Simulation summary

Within DFT (LDA), zinc-blende indium monophosphide (F4̄3m) (+2% uniaxial strain along [111]) (remark: without LO-TO splitting) is found to have a highest Γ-point phonon frequency of 302 cm-1. Experimentally, unstrained InP (zinc blende (B3), F-43m) has a highest zone-centre phonon of 306.9 cm⁻¹ (confocal micro-Raman).
Within DFT (PBEsol), zinc-blende aluminum monophosphide (F4̄3m) is found to have a G_VRH of 45.88 GPa, a Hill-averaged Young's modulus of 117.1 GPa, an elastic stiffness coefficient c11 of 128.3 GPa, an elastic stiffness coefficient c12 of 66.47 GPa, an elastic stiffness coefficient c44 of 59.77 GPa and a largest normal-mode wavenumber at the simulation cell's Brillouin-zone center of 433.9 cm-1.